DFT results

[r²SCAN+D3(BJ)] sulphur [No. 139], at 2 GPa: volume per atom = 21 A^3/atom; vs observed: S (Fddd) at ambient pressure: volume 25.76 Å³/atom (298 K, diffraction)
[BEEF-vdW] TiPtS3Te [P3m1]: volume per atom = 23 A^3/atom
[PET-OMAD-S (machine-learned potential)] BaMgAg2Al [F222], I-4m2 order: volume per atom = 24 A^3/atom
[PET-MAD-S 1.6 (machine-learned potential)] CdInTlGeTe₄ [No. 23]: volume per atom = 32 A^3/atom
[MACE-MPA-0 (machine-learned potential)] K2NiF4-type VSr₂O₄, -1.5% biaxial strain in the (100) plane: volume per atom = 14 A^3/atom; vs observed: unstrained VSr2O4 (I4/mmm): volume 13.22 Å³/atom (diffraction)
[r2SCAN meta-GGA] Al₆CoLa [No. 123]: volume per atom = 19 A^3/atom
[r2SCAN meta-GGA] Ni₅Cu₅Co₂ [No. 12]: volume per atom = 11 A^3/atom
[HSE06+D3(BJ)] C14H10 [P21], at 3 GPa: volume per atom = 8 A^3/atom; vs observed: C14H10 (P21) at ambient pressure: volume 10.09 Å³/atom (diffraction)